When BaCa4Te3Se2 (space group Cm) (+2.4% biaxial strain in the (010) plane) is calculated with r²SCAN, the volume is 33 Å³ per atom.
When HfSc3Ru6Ni2 (space group R3m) is calculated with PBEsol, the volume is 15 Å³ per atom.
We ran r²SCAN on Fe2ZnAl (space group I4/mmm) (no spin) and found that its volume is 12 Å³ per atom.
Experimentally, unstrained Cu3SbSe4 (I-42m) has a volume of 22.59 Å³/atom (diffraction). When Cu3SbSe4 (space group I-42m) (-1% uniaxial strain along [001]) is calculated with PBEsol, the volume is 22 Å³ per atom.
We ran MACE-MPA-0 (machine-learned potential) on Fe5Pt3 (space group I-4m2) (pressurized to 6 GPa) and found that its volume is 13 Å³ per atom.
When YSnGe (space group P63/mmc) is calculated with r²SCAN+SOC, the volume is 25 Å³ per atom.
We ran SevenNet-l3i5 (machine-learned potential) on Ba2Sr2Sb2O (space group I4/mmm) and found that its volume is 34 Å³ per atom.
When RuMo3 (space group P21/m) is calculated with PBEsol, the volume is 15 Å³ per atom.
We ran r²SCAN on MgY2Pd3 (space group P4/mmm) and found that its volume is 20 Å³ per atom.
We ran PBEsol on Ba4Ge3O10 (space group I4/mmm) and found that its volume is 13 Å³ per atom.
When V3In (space group Cmcm) is calculated with PBEsol, the volume is 15 Å³ per atom.
As measured, C6H9NO4S (P21/c) at ambient pressure has a volume of 9.81 Å³/atom (223 K, diffraction). We ran HSE06+D3 on C6H9NO4S (space group P21/c) (pressurized to 2 GPa) and found that its volume is 9 Å³ per atom.
When LuNiSi (space group I41md) is calculated with HSE06, the volume is 17 Å³ per atom.
We ran SevenNet-l3i5 (machine-learned potential) on K3SiBr7 (space group P4/mbm) and found that its volume is 35 Å³ per atom.
When KRbNaHoF6 (space group P4/nmm) is calculated with PBEsol, the volume is 18 Å³ per atom.
When ordered NbW0.8Mo0.2 (space group P4/mmm) is calculated with r²SCAN, the volume is 17 Å³ per atom.
When Re2MoTe6 (space group C2/m) (pressurized to 8 GPa) is calculated with r²SCAN+rVV10, the volume is 22 Å³ per atom.
When Ta2Mo2CN3 (space group P3m1) (+0.5% uniaxial strain parallel to [0001]) is calculated with r²SCAN, the volume is 11 Å³ per atom.
When AgAu2AsS4 (space group Pmn21) is calculated with PBEsol, the volume is 21 Å³ per atom.
We ran rSCAN on MnGaGe (space group P4/nmm) ((001)-plane biaxial strain: +2.4%) (remark: doubtful) and found that its volume is 16 Å³ per atom.
We ran HSE06 on Cu3Ag6In2 (space group C2/m) and found that its volume is 17 Å³ per atom.
When CdTe (F-43m) is measured, the volume is 34.01 Å³/atom (diffraction). When CdTe (space group P6422) is calculated with HSE06, the volume is 31 Å³ per atom.
Experimentally, unstrained Si (Ia-3) has a volume of 18.26 Å³/atom (diffraction). We ran PBEsol on BC8 Si (-1.5% uniaxial strain parallel to [110]) and found that its volume is 18 Å³ per atom.
We ran SevenNet-l3i5 (machine-learned potential) on GdNbO4 (space group C2/c) and found that its volume is 13 Å³ per atom.
When IrAg6 (space group I4/mmm) is calculated with PET-OMat-S (machine-learned potential), the volume is 17 Å³ per atom.
Experimentally, LaFeO3 (Pnma) has a volume of 12.14 Å³/atom (275 K, diffraction). When LaFeO3 (space group Pnma) is calculated with PBEsol, the volume is 11 Å³ per atom.
We ran r²SCAN on Fe7Pd9 (space group I4/mmm) (remark: not the ground state) and found that its volume is 14 Å³ per atom.
When Pb5SnZnS7 (space group R3m) is calculated with PBEsol, the volume is 24 Å³ per atom.
When Nb2Ni2Zn3 (space group C2/m) (-2% uniaxial strain parallel to [010]) is calculated with PBEsol, the volume is 14 Å³ per atom.
When Ti3Se5 (space group C2/c) (+3.6% uniaxial strain along [010]) is calculated with r²SCAN, the volume is 21 Å³ per atom.
When Ru4CoNi3 (space group Imm2) is calculated with PET-OMat-S (machine-learned potential), the volume is 12 Å³ per atom.
When TiNb4 (space group I4/m) is calculated with MACE-MPA-0 (machine-learned potential), the volume is 18 Å³ per atom.